Benchmark for AlH3 (Fd-3m)

Formation energy
- experiment: -7.99 kJ/mol, or -0.0207 eV per atom (formation enthalpy, by differential scanning calorimetry)
- experiment: -8.001 kJ/mol, or -0.02073 eV/atom (formation enthalpy, powder, DSC)
- calculated, PBEsol: -0.024 eV/atom
- calculated, AM05: 0.003 eV/atom
- calculated, HSE06: -0.046 eV/atom
- calculated, r²SCAN: -0.058 eV/atom
- calculated, PBE: -0.013 eV/atom
- calculated, PET-OMAD-S (machine-learned potential): -0.015 eV/atom
- calculated, PET-OMat-S (machine-learned potential): -0.038 eV/atom
- calculated, PBE+D3: -0.022 eV/atom

Lattice constant a
- experiment: 9.004 Å (powder neutron and synchrotron X-ray diffraction)
- calculated, PBE: 9.065 Å
- calculated, PBEsol: 9.013 Å